DFT results

compound; space group; case; experimental value; functional; result
rhombohedral HfS2 (hafnium disulfide); No. 166; (0001) surface plane, outermost layer S, subsurface Hf; -; r2SCAN+rVV10; S surface-atom displacement along the outward normal, referenced to the slab center 0.00 Å
orthorhombic Zn3BeO4; No. 31; Be-on-Zn antisite, 4b site (0.25, 0.33, 0.5), under growth conditions most favorable to the defect; -; r2SCAN with HSE06 band edges; formation energy in the 0 charge state with the Fermi level at the valence band maximum 0.46 eV
C40 TiSi2; P6222; (10-11) surface, ending in Si over TiSi; TiSi2 (Fddd): work function = 4.53 eV (photoemission in ultrahigh vacuum); r2SCAN; vacuum work function 4.3 eV
monoclinic Hf3O3N2; No. 8; Cl substitutional on O, Wyckoff site 2a, x = 0.91, y = 0, z = 0.82; -; r2SCAN with HSE06 band edges; "number of unpaired electrons in the +1 charge state 0.00; number of unpaired electrons in the 0 charge state 1; number of unpaired electrons in the -1 charge state 0.00"
tetragonal NdPd2Si2(001) surface; No. 139; outermost layer Nd, subsurface Si and, on the other side, outermost layer Si, subsurface 2 Pd; -; r2SCAN; "mean E_surf 1.66 J/m²; mean surface stress (fxx + fyy)/2 (tension positive) 0.4 N/m"
topaz-type Al2GeO4F2(110) surface; -; outermost layer a half layer of O, subsurface Al, O, O, GeF2, AlO, AlO, GeF2, O, O, Al and 2 O, from the bulk band edges; -; r2SCAN; ionisation energy 8.3 eV
diamond cubic Si; Fd-3m; B on Si's site next to interstitial Co; -; r2SCAN; Eb (positive if bound) for (B_Si–Co_i)^{0} formed from B_Si^{-} + Co_i^{+} 0.48 eV
ZnMo2O7; P21; (101) surface, ending in O over O and Mo, from the bulk band edges; -; r2SCAN; conduction band minimum below the vacuum level 5.3 eV